Ba1 Ca1 (R-3m, No. 166), N<sub>i</sub> (q = 0) center, 32-atom cell, Ca-rich
functional: r²SCAN+SOC
remark: doubtful: it includes the strain energy of another functional's geometry
formation energy: -1.96 eV

Li<sub>2</sub>H<sub>2</sub>Zn<sub>2</sub>C<sub>2</sub>SeO<sub>7</sub> (Cm, No. 8), far pair
functional: DFT-r2SCAN
E(pair) − E(isolated defects): -0.312 eV

Sn2PtSe6 (C2/m), sheet, 1 layer
functional: DFT (LDA)
E<sub>vac</sub> − E<sub>CBM</sub>: 4.79 eV

Mo2 Si4 Ti1 Zr1 (Pmm2, No. 25), Hf<sub>Zr</sub> center, 1 in 4
functional: DFT-r2SCAN
electronic DOS in a window of about ±0.4 eV centered on the Fermi energy: 0.600 states/eV per atom

Ti4MoBi (C2/m)
functional: PBEsol+DMFT
calculated band gap: 0.00 eV

Ag1 In1 Zr6 (Pm-3, No. 200), V<sub>Ag</sub> (q = 0) center, 32-atom cell
functional: HLE17
electronic DOS in a window of about ±0.4 eV centered on the Fermi energy: 1.170 states/eV per atom

Au1 Pd2 Sn1 (P4/mmm, No. 123), Cd<sub>Sn</sub> center, 1 in 8
functional: HSE03
electronic DOS in a window of about ±0.4 eV centered on the Fermi energy: 0.374 states/eV per atom

Br10 Rb3 S2 Ta2 Tl1 (Pmm2, No. 25)
functional: TPSS
remark: doubtful
hole conductivity effective mass (directional harmonic mean): 1.302 m_0

H1 Hf3 O8 Sr3 (I4, No. 79), far pair
functional: r²SCAN+rVV10
remark: doubtful: the moment doesn't fit the electron count, so bands are partly filled on this k-mesh
total spin moment per cell: 1.258 Bohr magnetons
largest local spin magnetic moment μ<sub>spin</sub>: 0.102 Bohr magnetons

In3 La3 Rh1 Sn2 (P31m, No. 157), V<sub>Sn</sub> (q = 0) center, 27-atom cell
functional: DFT-PBEsol
electronic DOS in a window of about ±0.4 eV centered on the Fermi energy: 0.544 states/eV per atom

Rh6 Sc5 Zr1 (Cmmm, No. 65)
functional: DFT-r2SCAN
average volume per atom: 16.8 Å³ per atom

UAuCu4 (F-43m), neutral Au-on-U antisite, 24-atom cell
functional: DFT-r2SCAN
remark: not the ground state; doubtful: the cells may be in different spin or electronic states, so their differences needn't come from the stated change
electronic DOS in a window of about ±0.4 eV centered on the Fermi energy: 0.623 states/eV per atom
spin polarisation near the Fermi level: 37.73 %
total spin moment per cell: 7.164 Bohr magnetons
largest local spin magnetic moment μ<sub>spin</sub>: 2.210 Bohr magnetons

Mg1 O3 Zn2 (Pmn2<sub>1</sub>, No. 31)
functional: DFT-PBEsol
calculated largest spacing between adjacent energy levels near the Fermi level: 1.178 eV
calculated gap between the highest occupied and lowest unoccupied levels: 1.178 eV
measured: Mg1 O3 Zn2 (alloy, P63mc): band gap = 3.99 eV (film, optical transmission)

Ag1 Bi1 In4 Ni6 (Imm2, No. 44)
functional: DFT-HSE06
electronic DOS in a window of about ±0.4 eV centered on the Fermi energy: 0.350 states/eV per atom

Cr1 Cu2 S8 Ti3 (R-3m, No. 166), Cu<sub>Ti</sub> (q = 0) center, 28-atom cell
functional: DFT-PBEsol
remark: not the ground state; doubtful
spin polarisation near the Fermi level: 8.80 %
total spin moment per cell: 4.827 Bohr magnetons

EuLaI4 (C2/c), Te substituting for I (site 2 of 2), 1 in 16
functional: DFT-PBEsol
total spin moment per cell: 27.83 Bohr magnetons
largest local spin magnetic moment μ<sub>spin</sub>: 6.943 Bohr magnetons